Compound	Space group	System	Method	Theoretical smallest direct gap [eV]	experimental value
RbInBr4(010) slab	P21/c, monoclinic	slab thickness = 7.2 Å	HSE06@PBE	3.811	-
Al5NP4	Imm2	(100) surface, 3.7 Å film	PBE+D3(BJ)	2.493	-
β-germanium(IV) nitride(0001) slab	-	slab thickness = 7.8 Å	PBE0@PBE	2.605	-
BAs (boron arsenide)	P3m1, trigonal	2D slab, number of layers: 2	HSE06@PBE	1.134	bulk BAs (zinc blende, F-43m): smallest direct gap 4.12 eV (300 K, spectroscopic ellipsometry)
AlPO4 (aluminium phosphate)	I-4, tetragonal	-	HSE06@PBE	7.561	-
monoclinic InGaO3	C2/m	(100) surface, 6.4 Å film	PBE	1.990	bulk InGaO3 (β-Ga2O3 type, C2/m): band gap 3.3 eV (approximate)
Ga2SeS	R3m	-	HSE06@PBE	1.829	-
KAg2AsO4(100) slab	I-42m, tetragonal	slab thickness = 14.7 Å	PBEsol	0.364	-
ordered Mg0.5Cd0.5Te(11-20) slab	R3m, rhombohedral	slab thickness = 7.0 Å	r2SCAN+rVV10	2.257	-
Hg2ZnS2Se(11-20) slab	P3m1, trigonal	slab thickness = 8.3 Å	HSE06+D4	1.782	-
Al4N3F3(100) slab	C2, monoclinic	slab thickness = 12.2 Å	PBE0@PBE	3.707	-
PbF2 (lead(II) fluoride)	P41212, tetragonal	(001) slab, slab thickness = 12.1 Å	PBEsol	4.310	bulk PbF2 (cubic, Fm-3m): band gap 5.0 eV